β-Nb3Br8 by revPBE (remark: it relaxed far from the starting structure) → cell volume per atom 36.5 Å³/atom; vs experiment: volume 25.64 Å³/atom (diffraction)
orthorhombic YbFeO3 by revPBE → cell volume per atom 11.4 Å³/atom; vs experiment: volume 11.01 Å³/atom (diffraction)
Cs2W3O9(TeO3) [P63] by r²SCANh → cell volume per atom 16.2 Å³/atom; vs experiment: volume 16.03 Å³/atom (296 K, diffraction)
rhombohedral CsGeCl3 [R3m] by rev-vdW-DF2 → cell volume per atom 31.1 Å³/atom
Hf3Ge2 [P4/mbm, no. 127] by LAK → cell volume per atom 19.3 Å³/atom
Ca5(BO3)3F [Cm, no. 8] by DFT-LDA → cell volume per atom 11.9 Å³/atom; vs experiment: volume 12.59 Å³/atom (diffraction)
sigma-phase Ta2Al by OFR2 → cell volume per atom 16.7 Å³/atom
alpha-alane (AlH3) by HSE06+D3 → cell volume per atom 7.7 Å³/atom; vs experiment: AlH3 (Pnnm): volume 9.52 Å³/atom (293 K, diffraction)
D022 VAl3 by revPBE → cell volume per atom 15.0 Å³/atom
Cr2GaC [P63/mmc, no. 194] by r²SCAN+D4 → cell volume per atom 11.7 Å³/atom
orthorhombic PdS2 [Pbca] by r²SCAN-L → cell volume per atom 20.3 Å³/atom; vs experiment: volume 18.99 Å³/atom (diffraction)
Ti2Ag [I4/mmm, no. 139] by HSE06 hybrid DFT → cell volume per atom 17.1 Å³/atom